DFT results

compound & space group & system & experiment & functional & result \\
\hline
calcite-type gallium borate & - & - & volume = 8.53 Å³/atom (100 K, diffraction) & HSE06 & atomic volume 8.6 Å³ per atom \\
spinel cadmium chromium sulfide & #227 & - & highest zone-centre phonon = 396 cm⁻¹ (cubic spinel, single crystal, Raman scattering) & harmonic phonons (r2SCAN, with PBEsol+U's Born charges) & lowest zone-centre optical mode frequency calculated with r2SCAN (negative if imaginary) 96 cm-1; largest vibrational wavenumber at the Brillouin-zone centre (r2SCAN, LO shift omitted) 387 cm-1; lowest cell-doubling phonon frequency (r2SCAN, negative if imaginary) 59 cm-1; r²SCAN minimum phonon frequency (negative if imaginary, otherwise set to 0) 0 cm-1; highest phonon frequency calculated with r2SCAN 389 cm-1; phonon DOS centroid (r2SCAN) 238 cm-1 \\
lithium tetracyanoborate & #215 & - & density = 1.228 g/cm³ (cubic, calculated from X-ray cell) & HSE06 & theoretical lowest direct bandgap 8.19 eV; crystal density 1.21 g cm⁻³; decomposition energy (negative if stable) 448 meV atom⁻¹ \\
intermetallic Dy2FeCo3 & #166 & - & - & r2SCAN & formation energy -0.13 eV/atom \\
Cu4NiSe4 (copper nickel selenide) & #121 & - & - & r2SCAN & net spin moment 0.00 μ_B/atom \\
Ba3CrO6 & Cmc21 & - & - & r2SCAN & crystal density 4.61 g cm⁻³; decomposition energy (negative if stable) 18 meV atom⁻¹; atomization energy per atom 5.30 eV/atom \\
SiC4H8Br4 & #114 & - & volume = 15.38 Å³/atom (diffraction) & r2SCAN & atomic volume 15.8 Å³ per atom \\
CuAsSe & Pbcn & (100) surface & - & r2SCAN & E_vac − E_VBM 4.52 eV \\
intermetallic CaCo2Ni3 & #65 & - & - & r2SCAN & site magnetic moment (max.) 1.94 μ_B; net magnetization 0.71 T; magnitude of the spin polarization at the Fermi level 62 %; energy of the lowest non-ferromagnetic order relative to the ferromagnetic state 23 meV per magnetic atom \\
La3YO6 (lanthanum yttrium oxide) & #206 & - & - & r2SCAN & crystal density 5.70 g cm⁻³; decomposition energy (negative if stable) 23 meV atom⁻¹; atomization energy per atom 7.00 eV/atom \\
G-phase Hf6Co7Al16 & - & - & - & r2SCAN+DMFT at 600 K with a fixed double counting & magnetic-ion PDOS normalized to the total DOS at the poorer DMFT gap edge (0 when the gap is absent or determined by a wide band) 0.00 % \\
indium(III) arsenide & - & - & density = 5.7 g/cm³ (zincblende, 298 K), cohesive energy = 3.1 eV per atom (298 K) & r2SCAN+rVV10 & crystal density 5.60 g cm⁻³; decomposition energy (negative if stable) -274 meV atom⁻¹; atomization energy per atom 3.21 eV/atom \\
AgVTeO6 & P-31c & - & - & PBEsol with ACBN0's U's & DFT+U band gap with Hubbard U values from ACBN0 0.13 eV \\
NdMnSi2 (neodymium manganese silicide) & #63 & - & - & r2SCAN & crystal density 5.72 g cm⁻³; decomposition energy (negative if stable) -9 meV atom⁻¹; N(EF) 0.31 per eV per atom \\
Sc3AsS2 & Immm & - & - & r2SCAN & formation energy -1.95 eV/atom \\
Rb2K4Co2O5 (rubidium potassium cobalt oxide) & #136 & - & - & r2SCAN+rVV10 & crystal density 3.41 g cm⁻³; decomposition energy (negative if stable) -6 meV atom⁻¹; atomization energy per atom 3.65 eV/atom \\